DFT results

scheelite lithium gadolinium fluoride / r²SCAN+D4 (remark: in its own antiferromagnetic order) / net moment: 0.00 μB per atom
cubic iron germanide / rev-vdW-DF2 / net moment: 0.52 μB per atom [expt.: saturation moment per atom = 0.5 μB (cubic B20)]
Co2VGa in Fm-3m / HSEsol / net moment: 0.50 μB per atom [expt.: saturation moment per atom = 0.48 μB]
Ba3Gd2P4S16 in Pbcn / RPBE (remark: in its own antiferromagnetic order) / net moment: 0.00 μB per atom